muriate of potash was studied in PBE+D4, where its cell volume per atom equals 31 Å³/atom. Measurements on it find a volume of 31.15 Å³/atom (diffraction).

ordered Ba0.5Sr0.5MoO4 (I-4, #82) was studied in DFT (PBEsol), where its longitudinal sound velocity vl (polycrystalline) equals 4.641 km/s, its transverse elastic wave velocity in the polycrystal equals 2.425 km/s and its Debye temperature from elastic wave velocities equals 324.7 K.

Within PET-OMAD-S (machine-learned potential), diamond cubic Si (Fd-3m) (at 2 GPa) is found to have a K0 of 96 GPa. In experiments on Si (Fd-3m) at ambient pressure, the bulk modulus is 97.8 GPa.

Within DFT (r2SCAN), hcp Re (P63/mmc) (+1.5% biaxial strain in the (10-10) plane) (remark: without LO-TO splitting) is found to have a maximum zone-center phonon frequency (no LO-TO splitting) of 116 cm-1.

Within DFT (PBEsol), RuLu (Pm-3m, #221) is found to have a cell volume per atom of 18 Å³/atom. Measurements on it find a volume of 18.45 Å³/atom (diffraction).

ordered Ga0.25Sc0.25Al0.5N (R-3m, #166) was studied in PET-OMAD-S (machine-learned potential), where its K0 equals 232 GPa.

Within CHGNet 0.3.0 (machine-learned potential), nickeline (nickel monoarsenide) (P63/mmc, #194) (-0.75% uniaxial deformation along [0001]) is found to have a cell volume per atom of 14 Å³/atom. In the lab, unstrained NiAs (P63/mmc) shows a volume of 14.07 Å³/atom (diffraction).

Sn3In (I4/mmm, #139) was studied in PET-OMat-S (machine-learned potential), where its K0 equals 41 GPa.

Within DFT (PBEsol), hcp scandium (P63/mmc, #194) is found to have an elastic stiffness constant C13 of 30.17 GPa, an elastic stiffness constant C33 of 106.3 GPa, an elastic stiffness constant C44 of 32.15 GPa, a Poisson's ratio (Hill) of 0.252, a longitudinal sound velocity vl (polycrystalline) of 5.718 km/s and a transverse elastic wave velocity in the polycrystal of 3.292 km/s. When Sc (P63/mmc) is measured, the C13 is 29.4 GPa (α, close-packed hexagonal, single crystal, 300 K), the C33 is 105.1 GPa (α, close-packed hexagonal, single crystal, 300 K), the C44 is 27.7 GPa (single crystal), the Poisson's ratio is 0.279 (polycrystal, 295 K), the longitudinal speed of sound is 5.57 km/s and the transverse speed of sound is 3.07 km/s (polycrystal, transducer transit time).

Within HSE06@PBE, ordered Mg0.5Cd0.5Se (P3m1, #156) is found to have a calculated band gap Eg of 2.2 eV.

Ca2PI (R-3m, #166) (4 GPa) was studied in PET-OMat-S (machine-learned potential), where its cell volume per atom equals 27 Å³/atom. Measurements on Ca2PI (R-3m) at ambient pressure find a volume of 29.75 Å³/atom (diffraction).

Within DFT (PBEsol), cubic strontium dichloride is found to have a cell length a of 6.914 angstrom, a mass per unit volume of 3.185 g cm⁻³, a ⟨dNN⟩ of 2.994 angstrom, a minimum distance from Sr to its nearest neighbors of 2.994 angstrom and a distance from Sr to its farthest first-shell neighbor of 2.994 angstrom. In the lab, it shows a = 6.99 Å (CaF2 type) and a density of 3.05 g/cm³ (288 to 298 K).

Within DFT (PBE), ordered LiBr0.25Cl0.75 (Pm-3m, #221) is found to have a transverse elastic wave velocity in the polycrystal of 2.778 km/s and a Debye temperature from elastic wave velocities of 349.4 K.

Within DFT (r2SCAN), cubic potassium tantalum oxide (-3% uniaxial deformation along [001]) is found to have an energy difference ΔE with respect to the unstrained lattice of 17.79 meV atom⁻¹ and a uniaxial tensile stress (negative in compression) of -15.27 GPa.

HgNa2S2 (I4/mmm, #139) was studied in mBJ (remark: doubtful), where its reciprocal of the direction-averaged inverse hole effective mass equals 1.450 m_0.

rock salt yttrium monoantimonide (Fm-3m, #225) was studied in DFT (PBE), where its calculated band gap Eg equals 0.0 eV.